DFT results

## orthorhombic CuSi$_{2}$P$_{3}$ (Imm2, no. 44)
PET-OMAD-S (machine-learned potential) results
remark: without LO-TO splitting
ω$_{max}$(Γ): 515 cm^-1

## cubic intermetallic IrRhZnGa (F$\bar{4}$3m, no. 216)
DFT (PBEsol) results
volume per atom: 13 Å³/atom

## LiAgAl2S4 (I-4), on the lattice of LiAgAl2Se4
HSEsol results
remark: without LO-TO splitting
ω$_{max}$(Γ): 389 cm^-1

## ZnTe (P3m1)
Stillinger-Weber (force field) results
volume per atom: 28 Å³/atom
lab value: ZnTe (F-43m): volume 28.08 Å³/atom (diffraction)

## MgTi$_{2}$O$_{4}$ spinel (Fd$\bar{3}$m, no. 227)
TM results
volume per atom: 11 Å³/atom

## KLiO (Cmce)
r2SCAN meta-GGA results
total (electronic + ionic) dielectric constant: 9

## Sr2CdO3 (Immm)
DFT (PBEsol) results
volume per atom: 16 Å³/atom

## Sc6Ir3Cu2Ag (Immm)
PET-OMat-S (machine-learned potential) results
volume per atom: 17 Å³/atom